Computed values

1. Ta2Nb3WC6 in C2/m, (100)-oriented surface, film thickness 14.1 Å: PBE WF 4.1 eV
2. MoReS4 in Cm, sheet, 2 layers: PBE+D3(BJ) WF 4.4 eV
3. Ge7Si5 in P1, neutral H_i defect, supercell size: 24 atoms: PBE maximum host-atom displacement Δr_max 0.525 Å
4. CuPt-ordered InGaP2, Sn_In defect, 1/7 substitution: PBEsol unit cell dimension a 4.006 Å, c-axis length 19.75 Å, average distance from the dopant site to its 4 nearest neighbors 2.521 Å, change in average atomic volume 0.754 %
5. Sn3SSe5 in R3, two-dimensional structure, number of layers: 2: HSE06@PBE (remark: doubtful) valence band maximum below the vacuum level 6.6 eV
6. Cs2Y2Hg2Se3S3 in Cm: PBEsol formation energy per atom -1.3 eV per atom
7. CaPbSnHfO6 in Pmm2: B3LYP (remark: doubtful: it includes the strain energy of another functional's geometry) Pb2SnHfO6–Ca2SnHfO6 mixing energy (P4mm endmembers as reference) 1.518 meV per atom
8. GaAs: PBE (remark: doubtful) Poisson's ratio νH in the Hill approximation 0.226, longitudinal sound velocity vl (polycrystalline) 4.730 km s⁻¹ [experiment: Poisson's ratio 0.24, longitudinal speed of sound 5.24 km/s]
9. NiFe, (101) surface slab, around 10 Å thick, {111} surface in the parent cubic setting, substitutional Al on the outermost Fe sites: PBEsol ⟨dNN⟩ 2.450 Å, vertical distance between the top and bottom atoms 8.322 Å, distance from a substituted site to the nearest host atom in the film 2.482 Å
10. CdMnCl4 in P2/m, two-dimensional structure, number of layers: 2: rev-vdW-DF2 maximum local spin moment 4.437 μ_B
11. BaSrO2 in P4/mmm: PBEsol formation energy per atom -2.6 eV per atom
12. CSi5 in P3m1, neutral Si vacancy (site 2 of 5), 24-atom cell: PBEsol average outward relaxation of the first-neighbor shell around the defect -0.426 Å, maximum host-atom displacement Δr_max 0.450 Å
13. AgCuNiSn in Pmn2_1, (100)-oriented surface, film thickness 8.9 Å: PBE (remark: doubtful) electronic DOS in a window of about ±0.2 eV centered on the Fermi energy 0.566 states/eV per atom
14. NaCl-type TlI, (110)-oriented surface, film thickness 15.1 Å: PBE0@PBE calculated smallest direct gap 3.795 eV [experiment: bulk TlI (Cmcm): band gap 2.79 eV]
15. CsCl-type NiAl, (110)-oriented surface, film thickness 6.1 Å: r2SCAN WF 4.8 eV [experiment: work function 4.81 eV (CsCl structure (B2), (110) face, photoemission low-energy cutoff)]
16. NiWO4 in P2/c: PBE unit cell dimension a 4.615 Å, cell parameter along the b axis 5.713 Å, c-axis length 4.964 Å [experiment: a = 4.599, c = 4.907 Å (monoclinic wolframite, diffraction, on the paper's own axes)]
17. ScZnAlO4 in R3m, (11-20)-oriented surface, film thickness 8.0 Å: rigid-ion Morse (force field) specific surface energy 1.7 J m-2
18. tolbachite (CuCl2), two-dimensional structure, number of layers: 3: PBE0 EA 5.2 eV
19. TiAu2 in I4/mmm, vanadium substitutional on Ti, 1/9 substitution: MACE-MPA-0 (machine-learned potential) substitutional energy 1.3 eV
20. ScAg2, (001) surface slab, roughly 14 Å in thickness, outermost Ag sites occupied by Zn: PBEsol electronic DOS in a window of about ±0.2 eV centered on the Fermi energy 0.752 states/eV per atom
21. TiO2-II, Ga_Ti defect, 25% Ga substitution: MS2 net spin magnetization integrated over the cell 1 μ_B, maximum local spin moment 0.284 μ_B
22. InGa3Se4 in P2_1/m, two-dimensional structure, number of layers: 2: r²SCAN+D4 EA 4.0 eV
23. half-Heusler MgNiBi, (110)-oriented surface, film thickness 11.1 Å: PBE electronic DOS in a window of about ±0.2 eV centered on the Fermi energy 0.487 states/eV per atom
24. TaNbO3Se in P31m: PBE+D3(BJ) atomic volume 14 Å³/atom
25. Ge5SiN8 in I-4, neutral O_i defect, 28 atoms per supercell, pure elements as reference: PBEsol+D3(BJ) (remark: doubtful: it includes the strain energy of another functional's geometry) formation enthalpy 0.8 eV
26. WSSe in P-3m1, sheet, 3 layers: LDA cleavage energy Ecl 0.2 J m-2
27. WGeSi in I4mm: PBE electronic DOS in a window of about ±0.4 eV centered on the Fermi energy 0.198 states/eV per atom
28. hexagonal ZnTe in P6_3mc, (10-10)-oriented surface, film thickness 3.8 Å: HSE06@PBE valence band maximum below the vacuum level 5.9 eV [experiment: ZnTe (phase not stated): ionisation energy 5.76 eV (photothreshold)]
29. chalcopyrite CuInSe2 in I-42d, biaxially strained by +1.5% in the (001) plane: PBEsol unit cell dimension a 5.849 Å, c-axis length 11.37 Å [experiment: unstrained CuInSe2 (chalcopyrite, I-42d): a = 5.8, c = 11.5 Å]
30. Sn3SiGe4 in P3m1, Mn substituting for Si, 1 in 4: PBE electronic DOS in a window of about ±0.4 eV centered on the Fermi energy 0.158 states/eV per atom, electron spin polarization in an energy window around EF 23.57 %, net spin magnetization integrated over the cell 3.311 μ_B, maximum local spin moment 3.338 μ_B
31. C2Si in P3m1, (11-20)-oriented surface, film thickness 8.8 Å: PBE specific surface energy 2.0 J m-2
32. MgO in Fm-3m, (001) surface, 10.5 Å film: r2SCAN EA 1.2 eV [experiment: MgO (Fm-3m): electron affinity 0.85 eV]